Computed values

Q: What does HSE06 give for LiCaSb (space group No. 216)?
A: The calculated band gap is 1.3 eV.

Q: What does r2SCAN+rVV10 give for KTcO2F (space group No. 123)?
A: The largest atomic moment is 1.30 μB, the magnetisation is 0.00 T, the size of the spin polarisation at Fermi level is 0.0 % and the lead of parallel spins over the best other order is -218 meV per magnetic atom.

Task: estimate the r2SCAN result for LiAlO2 (space group No. 152).
Answer: volume 10 Å³/atom
Experimentally, LiAlO2 (P41212) has a volume of 10.43 Å³/atom (345 K, diffraction).

Task: estimate the G0W0@r2SCAN, before the exciton result for Cs3PO4 (space group I-42m).
Answer: calculated band gap by G0W0, before the exciton 6.19 eV

Task: estimate the r2SCAN result for RbP2N3F2 (space group No. 157).
Answer: volume 14 Å³/atom

Q: What does r2SCAN give for FeNi2Pd (space group I4/mmm)?
A: The magnetic moment is 1.2 μB/atom.

Task: estimate the r2SCAN result for Lu2NiSn6 (space group Cmmm).
Answer: formation energy -0.4 eV/atom

Q: What does r2SCAN+U give for LiCo3O5 (space group No. 2)?
A: The largest atomic moment is 2.97 μB, the magnetisation is 0.00 T and the lead of parallel spins over the best other order is -5 meV per magnetic atom.

Task: estimate the HSE06 result for BaHf(PO4)2 (space group No. 12).
Answer: formation energy -3.0 eV/atom

Task: estimate the r2SCAN+U result for CoRe2O8 (space group P-3m1) (remark: the magnetic order is undecided).
Answer: largest atomic moment 2.63 μB, magnetisation 0.19 T and lead of parallel spins over the best other order 0.0 meV per magnetic atom
Measurements on it find a saturation moment per atom of 0.1818 μB (powder, 2 K, VSM M-H curve to 9 T).

Q: What does HSE06 give for In3SeBr7 (space group No. 156)?
A: The calculated band gap is 3.1 eV.

Task: estimate the r2SCAN result for PrNiTeO6 (space group No. 5) (remark: 4f moments left out).
Answer: largest atomic moment 1.62 μB, magnetisation 0.00 T and lead of parallel spins over the best other order -2 meV per magnetic atom

Q: What does r2SCAN+U give for MnI2 (space group No. 58)?
A: The largest altermagnetic splitting is 0.13 eV, the mean altermagnetic splitting is 0.010 eV and the lead of the best altermagnetic order over the best other is 3.2 meV per magnetic atom.

Task: estimate the HSE06 result for Cs2KAs (space group P63/mmc).
Answer: calculated band gap 0.7 eV

Task: estimate the r2SCAN+U+V (U and V by linear response) result for Mn3W2Br12 (space group No. 12) (element: W).
Answer: largest moment of an atom by r2SCAN+U+V 4.61 μB

Q: What does r2SCAN+U give for Sr2MnO3Cl (space group P4/nmm)?
A: The formation energy is -2.7 eV/atom.

Q: What does PBE give for Ta2VCo3 (space group R-3m)?
A: The formation energy is -0.3 eV/atom.

Task: estimate the r2SCAN result for CsHg2AlF6 (space group No. 47).
Answer: volume 17 Å³/atom

Task: estimate the r2SCAN result for Fe2Ga2S5 (space group R-3m).
Answer: largest atomic moment 3.37 μB, magnetisation 0.00 T and lead of parallel spins over the best other order -155 meV per magnetic atom

Task: estimate the PBE result for CsNbF6 (space group No. 166).
Answer: volume 21 Å³/atom
Experiment gives CsNbF6 (R-3) a volume of 18.22 Å³/atom (diffraction).

Task: estimate the r2SCAN+rVV10 result for CrGe3Te2 (space group No. 166) (remark: the magnetic order is undecided).
Answer: largest atomic moment 3.15 μB, magnetisation 0.23 T, size of the spin polarisation at Fermi level 54 % and lead of parallel spins over the best other order 0.3 meV per magnetic atom

Task: estimate the r2SCAN result for MnCoSb (space group No. 129).
Answer: largest atomic moment 3.81 μB, magnetisation 1.18 T, size of the spin polarisation at Fermi level 36 % and lead of parallel spins over the best other order 8 meV per magnetic atom
In experiments on MnCoSb (Fm-3m), the saturation moment per atom is 1.333 μB (magnetization).

Q: What does r2SCAN give for PdCuSn (space group No. 129)?
A: The calculated band gap is 0.0 eV.

Task: estimate the r2SCAN result for scheelite-type LiScF4.
Answer: density 3.42 g/cm³, energy above competing phases -9 meV/atom and cohesive energy 5.42 eV/atom

Task: estimate the r2SCAN result for PaTaO5 (space group No. 15) (metal: Li, role: anode).
Answer: mean voltage with Li down to 0.05 V 0.53 V, capacity for Li down to 0.05 V 545 mAh/g and change of volume with Li down to 0.05 V 63 %

Task: estimate the r2SCAN result for CaPt6B4 (space group No. 164).
Answer: formation energy -0.4 eV/atom

Task: estimate the r2SCAN result for Tl3ReO2(CN)4 (space group No. 2).
Answer: magnetic moment 0.0 μB/atom

Q: What does r2SCAN+rVV10 give for NiMn2TiO6 (space group R3)?
A: The magnetic moment is 0.4 μB/atom.

Q: What does r2SCAN+rVV10 give for Rb2PbCr2O8 (space group R-3m)?
A: The shear modulus is 20 GPa and the Young's modulus is 53 GPa.

Q: What does PBE give for Fe2CoNi (space group No. 225)?
A: The magnetic moment is 2.0 μB/atom.

Task: estimate the HSE06+D3 result for K2CuNiCl6 (space group P21/c).
Answer: volume 22 Å³/atom

Q: What does PBEsol give for Ba4SrTl2Bi (space group No. 140)?
A: The volume is 40 Å³/atom.